Q: What does DFT (PBEsol) give for ordered Sr₀.₅Ca₁.₅Li (P4mm, #99)?
A: The phonon-limited resistivity at 300 K is 13.7 μΩ cm.

Task: estimate the vdW-DF3-opt2 result for Nb6CN2 (P312).
Answer: energy of formation -0.93 eV/atom

Task: estimate the PET-OMat-S (machine-learned potential) result for PbLi₂GeSe₄ (I-42m, #121).
Answer: volume 24.6 Å³/atom

Q: What does DFT (PBEsol) give for ordered CaHf₀.₅Zr₀.₅O₃ (C2/m, #12)?
A: The hole mass (harmonic mean over directions) is 0.925 m_e, the shear modulus (Hill average) is 70.83 GPa, the Young's modulus (Hill average) is 183.1 GPa, the highest zone-centre vibration of the computed cell is 719.8 cm⁻¹, the energy of mixing from CaZrO3 and CaHfO3 in the Cmcm structure is 0.246 meV/atom and the Poisson's ratio (Hill average) is 0.292.

Task: estimate the MACE-MPA-0 (machine-learned potential) result for delta-Pd2Al3 (P-3m1) (remark: without LO-TO splitting).
Answer: top optical phonon 314 cm-1

Task: estimate the r2SCAN meta-GGA result for ordered Mg₀.₅Cd₀.₅Te₀.₅S₀.₅ (Pm, #6).
Answer: volume 29.4 Å³/atom

Q: What does HISS give for AuSr₂ (Pnnm, #58)?
A: The computed band gap is 0.00 eV.

Task: estimate the r2SCAN meta-GGA result for Pt₅Ba (P6/mmm, #191).
Answer: volume 19.4 Å³/atom

Task: estimate the PET-OMAD-S (machine-learned potential) result for Ir₃Si₂Al (P4/mmm, #123).
Answer: shear modulus (Hill average) 86.03 GPa, Young's modulus (Hill average) 230.8 GPa, elastic constant C11 417.1 GPa, elastic constant C12 117.3 GPa, elastic constant C13 189.2 GPa and elastic constant C33 352.1 GPa

Q: What does PET-MAD-S 1.6 (machine-learned potential) give for In₂Ag₂MgLa (P-3m1, #164)?
A: The energy of formation is -0.40 eV/atom.

Task: estimate the r2SCAN meta-GGA result for MoNb₅ (Cmmm, #65) (-2.4% uniaxial strain along [010]).
Answer: lowest optical phonon at the zone centre (negative if imaginary) 125.9 cm⁻¹

Task: estimate the r2SCAN+D3(BJ) result for Nb₃HfS₈ (C2/m, #12).
Answer: volume 20.0 Å³/atom

Task: estimate the DFT (PBEsol) result for In₄P₂BiSb (P3m1, #156).
Answer: shear modulus (Hill average) 21.33 GPa, Young's modulus (Hill average) 55.82 GPa, elastic constant C11 80.24 GPa, elastic constant C12 35.85 GPa, elastic constant C13 27.03 GPa and elastic constant C33 96.60 GPa

Task: estimate the r2SCAN meta-GGA result for C11b PdZr₂ (+3% shear strain between [110] and [001]) (remark: without LO-TO splitting).
Answer: top optical phonon 231 cm-1

Task: estimate the HSE06 hybrid DFT result for AgCa₂LiBr₆ (R3, #146) (+3% uniaxial strain along [1-100]).
Answer: computed smallest direct gap 4.539 eV, energy relative to the unstrained cell 1.770 meV/atom and uniaxial stress, positive in tension 0.639 GPa

Q: What does DFT-LDA give for GeSi2 (Imma) (-1% biaxial strain in the (001) plane)?
A: The volume is 20.3 Å³/atom.

Q: What does optPBE-vdW give for ordered Cd₂PbSe₁.₅S₀.₅Te (C2, #5)?
A: The mean electron mass is 0.33 m_e.

Q: What does DD-r2SCANH give for InGa3N4 (Pmm2)?
A: The computed band gap is 2.39 eV.
Experiment gives InGa3N4 (alloy, P63mc) a band gap of 2.55 eV (film, 105 nm, 295 K, optical transmission).

Task: estimate the HSE06+D3(BJ) result for SnTiSe2Te2 (P3m1).
Answer: bulk modulus 40 GPa

Q: What does r2SCAN meta-GGA give for Li₄Cs₄PoTe₃ (I4mm, #107)?
A: The static permittivity is 8.5.

Task: estimate the DFT (PBEsol) result for CsMgCuSe2 (Cmme) (remark: doubtful: two programs disagree under PBEsol).
Answer: lowest optical phonon at the zone centre (negative if imaginary) -51.53 cm⁻¹

Task: estimate the r2SCAN-L result for orthorhombic yttrium indate (at 6 GPa).
Answer: computed smallest direct gap 3.312 eV

Q: What does EAM (force field) give for PtTa₅ (Cmmm, #65)?
A: The volume is 17.9 Å³/atom.

Q: What does r2SCAN meta-GGA give for Mo₂TiN (P4/nmm, #129)?
A: The volume is 12.8 Å³/atom.

Q: What does RPA@r2SCAN give for TaAl3 (Pm-3m)?
A: The energy of formation is -0.17 eV/atom.
As measured, TaAl3 (I4/mmm) has a formation enthalpy of -95.3 kJ/mol (298 K, Knudsen effusion mass spectrometry).

Task: estimate the DFT (PBEsol) result for NbPt4 (I4/m).
Answer: volume 15.3 Å³/atom

Task: estimate the r2SCAN meta-GGA result for LaBa₂O₃F (P4/nmm, #129).
Answer: mean electron mass 0.76 m_e

Q: What does r2SCAN+D3(BJ) give for magnesium selenide (P4₂/mnm, #136) (+0.8% biaxial strain in the (100) plane) (remark: without LO-TO splitting)?
A: The top optical phonon is 320 cm-1.

Task: estimate the r2SCAN meta-GGA result for Li₆SrF₈ (R-3, #148).
Answer: volume 10.5 Å³/atom

Q: What does LAK give for Mo₃Ti₃Ge₂Si (P-62m, #189)?
A: The energy of formation is -0.50 eV/atom.

Task: estimate the DFT (PBEsol) result for InAuZr₄N₂ (P-6m2, #187) (remark: without LO-TO splitting).
Answer: top optical phonon 515 cm-1

Task: estimate the r2SCAN meta-GGA result for HfCdSb (P4/nmm, #129) (on the lattice of ZnHfSb).
Answer: density of states within about 0.2 eV of the Fermi level 0.354 states/eV per atom